| formula | space group | case | theory | remark | result | experimental value |
|---|---|---|---|---|---|---|
| RuNb2C | P63/mmc | - | PET-OMat-S (machine-learned potential) | - | bulk modulus B 232 GPa | - |
| VSn2S5Se | P3m1 | -2.4% uniaxial strain along [1-100], other dimensions held | rev-vdW-DF2 | - | mean nearest-neighbour (NN) spacing 2.505 angstrom; smallest first-neighbour distance of tin 2.540 angstrom; d_max from Sn to its first coordination shell 2.564 angstrom | - |
| zinc-blende cadmium monoxide | - | - | DFT-PBE | - | V/N 17.1 Å3/atom | CdO (Fm-3m): volume = 12.94 Å³/atom (diffraction) |
| ordered Sn0.125Ge0.875 | Cm | +1% (001) biaxial strain | DFT-PBEsol | - | average DOS within approximately ±0.2 eV of the Fermi level 0.039 states/eV per atom; E_strain 1.643 meV/atom; average in-plane stress (tensile positive) 1.196 GPa | - |
| Sn3MgO4 | Cm | +2.4% [001] uniaxial strain | r²SCAN+rVV10 | - | V/N 16.1 Å3/atom | - |
| BaNCSCl | P21/m | - | DFT-PBEsol | doubtful | directional harmonic mean hole mass ⟨1/mh*⟩⁻¹ 2.663 m0 | - |
| Al3P2As | P3m1 | +2.25% biaxial strain in the (10-10) plane | HSE06@PBE | - | calculated bandgap energy 1.78 eV | - |
| Al4N3F3 | C2 | -2% (001) biaxial strain | DFT-r2SCAN | - | directional harmonic mean hole mass ⟨1/mh*⟩⁻¹ 1.812 m0; E_strain 9.710 meV/atom; average in-plane stress (tensile positive) -8.013 GPa | - |
| Ga2Al2P3As | Pm | -0.8% [100] uniaxial strain | DFT-PBEsol | - | d_max from Ga to its first coordination shell 2.435 angstrom; mean lateral strain ε_lat 0.157 % | - |
| LuScO3 | R-3 | - | DFT-PBE | - | V/N 12.9 Å3/atom | - |
| BaCa3O | Pm-3m | - | PBE+D3 | without LO-TO splitting | ω_max(Γ) 213 cm⁻¹ | - |
| ordered Ge0.5Si2.5N4 | I-4 | - | B3LYP | - | calculated Eg^dir 5.964 eV | - |